Calculated properties

CuCs5O2Te in P4/mmm, #123 by PBEsol (remark: without LO-TO splitting) → highest-frequency Γ mode without LO–TO splitting 610 cm-1
Al3Ga2NSb4 in R3m, #160 by SevenNet-l3i5 (machine-learned potential) → volume 25.4 Å3/atom
ordered In0.5Ga0.5Se in Imma, #74 by PBEsol → density of states N(E) averaged over approximately EF ± 0.4 eV 0.364 states/eV per atom, frequency of the highest optical mode at Γ in the computed cell 159.7 cm-1, configurational energy (P4/mmm ordering taken as zero) -5.399 meV/atom
BiNaCs2 in P6_3/mmc, #194 by HSE06 → incompressibility 10 GPa
BiInCsH in P3m1, #156, -2% isotropic strain within the (0001) plane by HSE06 → out-of-plane strain ε⊥ for the (0001) orientation 1.750 %
Ir3Se2Te4 in C2/m, #12 by r2SCAN → formation energy -0.37 eV per atom
MnO in R-3m, -3.6% biaxial strain in the (0001) plane, other dimensions held by PBEsol → average nearest-neighbor distance 2.131 angstrom, minimum first-shell distance around O 2.131 angstrom, maximum distance from O to its first-shell neighbors 2.131 angstrom
MnAg2MgO4 in P2/m, #10, -0.75% isotropic strain within the (001) plane by HSE06 → highest spin magnetic moment among all atomic sites 2.795 Bohr magnetons, energy relative to the unstrained structure 1.119 meV/atom, average of the two in-plane principal stresses (tension taken as positive) -2.055 GPa
PdCoIr2Si2 in P3m1, #156 by PBEsol → total magnetic moment per atom 0.12 μ_B/atom
Au2Rh6Zr in Immm, #71 by PET-MAD-S 1.6 (machine-learned potential) → volume 15.2 Å3/atom
HgCaGe in P6_3/mmc, #194 by HSE06 → computed electronic band gap 0.00 eV
In3Au4La in P4/mmm, #123 by HSE06 → density of states N(E) averaged over approximately EF ± 0.2 eV 0.400 states/eV per atom
Pb5Sn6Si5 in P3m1, #156 by HSE06 (remark: doubtful: it includes the strain energy of another functional's geometry) → formation energy 0.31 eV per atom
CsCuSe in Cmcm by PET-MAD-S 1.6+D3(BJ) (machine-learned potential) → lowest ω_opt(Γ) (< 0 if imaginary) 22.04 cm-1
SnTeS4 in P2/m by GW (G₀W₀@r2SCAN) → computed direct band gap 1.810 eV
wurtzite ZnO in P63mc by TASK → electron effective mass 0.25 mₑ [experiment: electron mass = 0.25 m_e (bare mass, polaron effect removed, cyclotron resonance)]
BiFeTe in P2_1/c, #14 by PET-OMat-S (machine-learned potential) (remark: without LO-TO splitting) → highest-frequency Γ mode without LO–TO splitting 263 cm-1
Ti3Se2Te4 in P-6m2, #187 by r2SCAN+rVV10 → density of states N(E) averaged over approximately EF ± 0.2 eV 0.415 states/eV per atom
Mn3MgSSe3 in P3m1, #156 by PET-OMat-S (machine-learned potential) → second-order elastic constant C44 13.43 GPa, Poisson's ratio (Hill) 0.362, isotropic aggregate VP 4.353 km s⁻¹, polycrystalline transverse sound velocity 2.022 km s⁻¹, θD from the mean sound velocity 230.8 K
Zn2BaAs2 in P-3m1, #164 by r2SCAN → volume 24.1 Å3/atom [experiment: Zn2BaAs2 (Pnma): volume = 23.19 Å³/atom (diffraction)]
UBa2Na2O2S4 in P-1, #2 by PBEsol → volume 22.7 Å3/atom [experiment: volume = 22.92 Å³/atom (100 K, diffraction)]
Au2NiSn in P4/mmm by SevenNet-l3i5 (machine-learned potential) (remark: without LO-TO splitting) → highest-frequency Γ mode without LO–TO splitting 148 cm-1
Pd2NpSi2 in I4/mmm, #139 by WC → total magnetic moment per atom 0.00 μ_B/atom
Co3LuPu4 in I4/mcm, #140 by BEEF-vdW (remark: doubtful) → total magnetic moment per atom 2.65 μ_B/atom
PtRh3Ca2 in R-3m, #166 by PET-OMat-S (machine-learned potential) (remark: without LO-TO splitting) → highest-frequency Γ mode without LO–TO splitting 244 cm-1
moganite (SiO2), (010) biaxial strain, ε∥ = +1.6%, ε⊥ = 0 by BKS (force field) (remark: doubtful) → energy relative to the unstrained structure 4.017 meV/atom, average of the two in-plane principal stresses (tension taken as positive) 3.270 GPa
Sc2C3N6 in R-3c, #167 by r2SCAN → electron effective mass 1.53 mₑ
Rh2CoSe4 in C2/m, #12 by HSE06 → computed electronic band gap 0.00 eV
CaRuPtSi2 in I-4m2 by PBEsol+DMFT → largest lasting magnetic moment of any d shell in the paramagnetic regime 0.000 Bohr magnetons, highest instantaneous on-site magnetic moment of the d electrons 1.391 Bohr magnetons, quasiparticle mass renormalization 1.047
ordered Mg0.8Zn0.2S in R3m, #160 by vdW-DF2 → electron effective mass 0.24 mₑ
Ag2AuCu5 in Amm2, at 15 GPa by r2SCAN → unit-cell parameter a 3.707 angstrom, b-axis length 7.258 angstrom, cell length c 7.519 angstrom, density ρ 11.99 g/cm3, average nearest-neighbor distance 2.569 angstrom, minimum first-shell distance around Cu 2.545 angstrom
Sr2TeSe2 in I4/mmm, #139, 4 GPa by AM05 → volume 27.5 Å3/atom